Computed values

PBEsol predicts that tetragonal SrPtGe3 in I4mm (-1.5% (001) biaxial strain) has a volume per atom of 20.0 Å^3/atom. BLYP gives rhombohedral GaSiP in R3m a volume per atom of 21.7 Å^3/atom. r2SCAN gives orthorhombic Lu4CSeS in Imma a volume per atom of 21.8 Å^3/atom. PET-MAD-S 1.6 (machine-learned potential) gives pyrite-type GeN2 in Pa-3 a volume per atom of 8.6 Å^3/atom. HSEsol gives monoclinic NbMo in C2/m a volume per atom of 16.2 Å^3/atom. r2SCAN gives trigonal NaRuS2 in P-3m1 a volume per atom of 17.7 Å^3/atom. Measurements on Ba2MgWO6 (Fm-3m) find a volume of 13.35 Å³/atom (diffraction). PBEsol gives double perovskite Ba2MgWO6 in Fm-3m a volume per atom of 13.1 Å^3/atom. rVV10 gives monoclinic C5H10N2Te2 in C2/c (at p = 4 GPa) a volume per atom of 9.2 Å^3/atom. r2SCAN gives monoclinic ordered K0.5Rb0.5CdCoCl6 in C2 a volume per atom of 27.8 Å^3/atom. EAM (force field) gives cubic TiPdNi4 in F-43m (under uniaxial strain of +2.4% in the [001] direction) a volume per atom of 12.8 Å^3/atom. Experiment gives C4H6I2N2Zn (Cmcm) at ambient pressure a volume of 17.37 Å³/atom (220 K, diffraction). rVV10 gives orthorhombic C4H6I2N2Zn in Cmcm (at p = 1 GPa) a volume per atom of 15.5 Å^3/atom. r2SCAN gives tetragonal LaO2 in I41/amd a volume per atom of 20.7 Å^3/atom. PET-OMat-S (machine-learned potential) predicts that monoclinic Pd3CoPtNi5 in Pm has a volume per atom of 12.8 Å^3/atom. When Cu2HgSnSe4 (I-42m) is measured, the volume is 24.25 Å³/atom (diffraction). PBEsol gives Cu2HgSnSe4 in I-4 a volume per atom of 24.3 Å^3/atom. SevenNet-0 (machine-learned potential) predicts that monoclinic Ca5Pt4 in C2/m has a volume per atom of 24.4 Å^3/atom. GFN1-xTB (tight binding) predicts that trigonal ordered Sn0.5625Si0.4375 in P3m1 (at p = 2 GPa) has a volume per atom of 27.1 Å^3/atom.